Computed values

Measurements on IrGe (Pnma) find a band gap of 0 eV (a metal, no gap). Within HISS+SOC, IrGe (Pnma) is found to have a theoretical energy band gap of 0.00 eV.